Q: What does GGA-PBEsol give for wurtzite CdSe [P6₃mc, No. 186] (+1% uniaxial strain along [0001])?
A: The mean atomic volume is 28.4 Å³/atom.
When unstrained CdSe (P63mc) is measured, the volume is 28.05 Å³/atom (diffraction).